Calculated properties

SrGeN₂ in I4̄2d by the learned potential PET-MAD, at its own relaxed structure and not DFT's → mean atomic volume of the MLFF-optimized structure 14.36 Å^3/atom, E_f (MLIP energies, MLIP-relaxed geometries) -0.715 eV atom⁻¹, MLIP energy above competing phases (MLIP-relaxed structures) 29 meV atom⁻¹
Cr₂Si in P4₂/mnm by the learned potential PET-OMATPES, at its own relaxed structure and not DFT's → mean atomic volume of the MLFF-optimized structure 11.93 Å^3/atom, E_f (MLIP energies, MLIP-relaxed geometries) -0.230 eV atom⁻¹, MLIP energy above competing phases (MLIP-relaxed structures) 103 meV atom⁻¹
ZrMg₂O₄ in Pbam by the learned potential PET-MAD, at its own relaxed structure and not DFT's → mean atomic volume of the MLFF-optimized structure 11.45 Å^3/atom, E_f (MLIP energies, MLIP-relaxed geometries) -3.190 eV atom⁻¹, MLIP energy above competing phases (MLIP-relaxed structures) 126 meV atom⁻¹
orthorhombic calcium metagermanate perovskite by the learned potential PET-MAD, at its own relaxed structure and not DFT's → mean atomic volume of the MLFF-optimized structure 10.38 Å^3/atom, E_f (MLIP energies, MLIP-relaxed geometries) -2.475 eV atom⁻¹, MLIP energy above competing phases (MLIP-relaxed structures) 65 meV atom⁻¹; vs experiment: volume 10.32 Å³/atom (diffraction); CaGeO3 (triclinic, P-1): formation enthalpy -1285.3 kJ/mol, or -2.6642 eV/atom (298 K)